Computed values

compound, space group, case, method, calculated minimum vertical band gap [eV], expt.
In6As3SbP2, "P31m, trigonal", "(10-10) surface plane, 12.9 Å film", GGA-PBEsol, 0.834, -
SnO, "Pmn2_1, orthorhombic", "2D sheet, 1 layer", PBE+D3, 2.665, bulk SnO (P4/nmm): smallest direct gap = 2.27 eV
ilmenite CdSnO3, R-3, "(0001) surface, 4.9 Å film", GGA-PBE, 2.164, "bulk CdSnO3 (ilmenite, R-3): band gap = 3.07 eV"
vacancy-ordered double perovskite Cs2SnCl6, Fm-3m, -, HSE06@PBE, 3.954, band gap = 3.9 eV (vacancy-ordered double perovskite)
InGaAlP3, P3m1, -, DFT-LDA, 0.922, -
SnSi3C4, P3m1, -, HSE06@PBE, 3.592, -
SnSi2Ge3, "I-4m2, tetragonal", -, HSE06@PBE, 0.763, -
MoSeTe, "C2/m, monoclinic", "2D sheet, 1 layer", PBE+D3(BJ), 1.232, -
Sc2InN3, "Immm, orthorhombic", "(010) surface plane, 4.6 Å film", r²SCAN, 2.049, -
YSc2N3, "Immm, orthorhombic", "(010) surface plane, 9.3 Å film", HSE03, 0.890, -
K2NiF4-type Ba2PbO4, -, "(001) surface plane, 19.9 Å film", HSE06@PBE, 2.877, -
ScSbSe2Te, "R3m, rhombohedral", -, HSE, 1.046, -
Pb4SnTe5, R-3m, "(11-20) surface, 4.5 Å film", HSE, 1.574, "Pb0.8Sn0.2Te (alloy, Fm-3m): band gap = 0.21 eV (300 K, p-type, electrolyte contact, near-surface region, capacitance-voltage extrapolation)"
BiSbSe2Te, "R3m, rhombohedral", "2D sheet, 2 layers", PBEsol+D3, 0.563, "bulk BiSbSe2Te (alloy, R-3m): band gap = 0.16 eV (300 K, onset of infrared transmittance)"
chalcopyrite AgGaS2, "I-42d, tetragonal", "(110) surface plane, 7.9 Å film", HSE06@PBE, 2.875, bulk AgGaS2 (I-42d): band gap = 2.75 eV (298 K)
rock salt MgO, -, "(110) surface plane, 7.5 Å film", HSE, 3.259, "bulk MgO (rocksalt, Fm-3m): band gap = 7.77 eV (300 K)"
K5Cl3Br2, "C2/m, monoclinic", "(100) surface plane, 6.6 Å film", HSE06@PBE, 4.436, -
AgLiCl2, "R-3m, rhombohedral", -, DFT-LDA, 2.687, -
anti-Ruddlesden–Popper Ca4As2O, -, -, HSE, 2.189, -
HfGeO4, "I-4m2, tetragonal", "(100) surface plane, 3.9 Å film", GGA-PBE, 3.310, -
YAl3N4, "P3m1, trigonal", "(11-20) surface plane, 6.5 Å film", HSE, 3.184, -
scheelite SrWO4, I41/a, "(001) surface, 8.9 Å film", HSE06@PBE, 6.244, -
NaLaOSe, "R3m, rhombohedral", "(11-20) surface plane, 10.0 Å film", HSE06@PBE, 2.645, -
Li2TaNbO6, "R-3, rhombohedral", "(11-20) surface plane, 7.7 Å film", HSE06@PBE, 4.747, -
Si2N2O, -, "(110) film, about 9 Å thick, with P for the outermost N", HSE06@PBE, 2.948, -
NaNbO3, "R3c, rhombohedral", "(11-20) surface plane, 5.5 Å film", PBE0@PBE, 5.977, "bulk NaNbO3 (Pbcm): smallest direct gap = 4.45 eV (295 K, spectroscopic ellipsometry)"
rhombohedral GeTe, -, "(11-20) surface plane, 16.9 Å film", r²SCAN, 0.830, -
InScO3, C2/m, "(100) surface, 23.0 Å film", DFT-LDA, 2.111, -
α-quartz GeO2, -, "(0001) surface plane, 11.6 Å film", GGA-PBE, 3.568, "bulk GeO2 (hexagonal, quartz type, P3121): band gap = 6.6 eV"
In2GaAs3, "I-4m2, tetragonal", "(100) surface plane, 4.2 Å film", HSE, 1.882, -
ferroelectric LiNbO3, -, "(11-20) surface plane, 10.4 Å film", HSE06@PBE, 5.036, "bulk LiNbO3 (R3c): smallest direct gap = 4.3 eV (single crystal, 298 K, direct transition)"
Zn2AsBr, "R3m, rhombohedral", "(11-20) surface plane, 6.1 Å film", DFT-LDA, 1.383, -